According to r²SCAN+rVV10, CaZnSnP2 (calcium zinc tin phosphide) (P63mc) has a cell volume per atom of 22.6 Å3/atom.
According to r²SCAN, Na4LiC2N7 (I4/mmm) has a cell volume per atom of 12.1 Å3/atom.
According to r²SCAN, ZrSnO4 (zirconium tin oxide) (P-421m) has a cell volume per atom of 12.5 Å3/atom.
According to r²SCAN, Sc6Ir12Ga2Al3Sn (P4/mmm) has a cell volume per atom of 15.2 Å3/atom.
According to HSEsol, SnCs2I2Cl4 (I4/mmm) has a cell volume per atom of 35.3 Å3/atom.
At the r²SCAN level, NH4AlGeO4 (Pna21) shows a cell volume per atom of 10.3 Å3/atom.
At the r²SCAN level, Li3Mg4Al3 (P63/mmc) shows a cell volume per atom of 18.6 Å3/atom.
According to r²SCAN, cubic perovskite NiCaH3 has a cell volume per atom of 8.6 Å3/atom. As measured, NiCaH3 (Pm-3m) has a volume of 8.96 Å³/atom (diffraction).
At the r²SCAN level, Gd3Si3B (Imm2) shows a cell volume per atom of 19.3 Å3/atom.
According to r²SCAN+rVV10, SiC3 (Pnnm) has a cell volume per atom of 9.4 Å3/atom.
At the r²SCAN level, Mo2N (I41/amd) shows a cell volume per atom of 12.0 Å3/atom. Measurements on Mo2N (I41/amd) find a volume of 11.76 Å³/atom (diffraction).
At the r²SCAN level, KPdF5 (potassium palladium fluoride) (P212121) shows a cell volume per atom of 14.4 Å3/atom.
According to HSE06+D3, Sb2Te3 (antimony(III) telluride) (R-3m) has a cell volume per atom of 30.4 Å3/atom. In experiments on Sb2Te3 (R-3m), the volume is 31.97 Å³/atom (302 K, diffraction).
At the r²SCAN level, ordered Ba0.5Ca0.5Au2 (P6/mmm) shows a cell volume per atom of 25.4 Å3/atom.
At the HSE06 level, Ba2AlNbO6 (barium aluminum niobate) (Fm-3m) shows a cell volume per atom of 12.6 Å3/atom.
At the HSE06+D3 level, Mg3PN (R-3) shows a cell volume per atom of 15.2 Å3/atom.
According to r²SCAN+rVV10, Pt3Hf2SnS12 (platinum hafnium tin sulfide) (C2/m) has a cell volume per atom of 21.3 Å3/atom.
At the r²SCAN+U level, RhIrWO6 (P321) shows a cell volume per atom of 10.7 Å3/atom.
At the r²SCAN level, Zn3As2S6 (I-43m) shows a cell volume per atom of 23.7 Å3/atom.
According to r²SCAN, Hf2SiAsTe2 (P-4m2) has a cell volume per atom of 23.8 Å3/atom.
At the r²SCAN+rVV10 level, BaAg2Te2 (barium silver telluride) (Pnma) shows a cell volume per atom of 29.7 Å3/atom.
According to r²SCAN, Dy2MoO6 (P2/c) has a cell volume per atom of 12.3 Å3/atom. Measurements on Dy2MoO6 (C2/c) find a volume of 12.88 Å³/atom (diffraction).
At the r²SCANh level, ilmenite-type sodium niobate (R-3) shows a cell volume per atom of 12.7 Å3/atom. Measurements on it find a volume of 12.83 Å³/atom (diffraction).
At the r²SCAN level, Cs4Re2O9 (cesium rhenium oxide) (P21) shows a cell volume per atom of 22.5 Å3/atom.